Simulation summary

Compound & Space group & Case & Theory & Remark & Result & expt. \\
\hline
TaMoN & P4/nmm & - & r2SCAN & - & net moment 0.00 μB/atom & - \\
IrBa3O6 & C2/m, No. 12 & - & r2SCAN & - & net moment 0.00 μB/atom & - \\
NiFe3P2 & P-62m, No. 189 & (20-21) facet & r2SCAN & - & surface energy 1.74 J/m2 & - \\
C16H12N2ClF & P-1, No. 2 & (1-10) facet & r²SCAN+rVV10 & - & surface energy 0.18 J/m2 & - \\
MnFeGe2 & P21 & (021) surface & r2SCAN & - & surface energy 1.02 J/m2 & - \\
Mo2MgLa4O12 & R-3, No. 148 & - & r²SCAN+U & - & energy of formation -3.14 eV/atom & - \\
Tm2O3 & Ia-3, No. 206 & - & GW (G₀W₀@r²SCAN) & 4f levels left out & calculated band gap 6.31 eV & band gap = 5.4 eV (optical edge) \\
CdSr2As2 & Cmc21, No. 36 & - & r²SCAN+rVV10 & - & shear modulus 28 GPa; Young's modulus 69 GPa & - \\
Ta2N & P-3m1 & - & r2SCAN & - & net moment 0.00 μB/atom & - \\
Sb2O3 & Fd-3m, No. 227 & - & HSE06 & - & calculated least direct gap 4.51 eV & Sb2O3 (orthorhombic, Pccn): optical gap = 3.3 eV \\
2H-AlAgO2 & - & - & HSE06 & - & calculated band gap 2.85 eV & AlAgO2 (Pna21): band gap = 2.95 eV (powder) \\
RhPuB4 & Pbam, No. 55 & - & r2SCAN & - & shear modulus 163 GPa; Young's modulus 392 GPa & - \\
Ga3RuMg2 & P63/mmc, No. 194 & - & PBEsol+DMFT at 600 K with a fixed double counting, paramagnetic & - & paramagnet's gap by DMFT 0.0 eV; mass enhancement by DMFT 1.07; electronic heat capacity coefficient γ by DMFT, per formula unit 11.4 mJ/(mol K²); instantaneous local moment by DMFT 1.397 μB; lasting local moment by DMFT 0.13 μB & - \\
Al2Sr3P4 & C2/c, No. 15 & (101) facet & r2SCAN & - & surface energy 0.57 J/m2 & - \\
D022 VAl3 & I4/mmm & - & r2SCAN & - & density 3.79 g/cm³; energy above competing phases -108 meV/atom; cohesive energy 4.20 eV/atom; states at Fermi level 0.17 per eV per atom & - \\
Sc2Ba2O5 & Pbam, No. 55 & - & r2SCAN & - & bulk modulus 108 GPa & - \\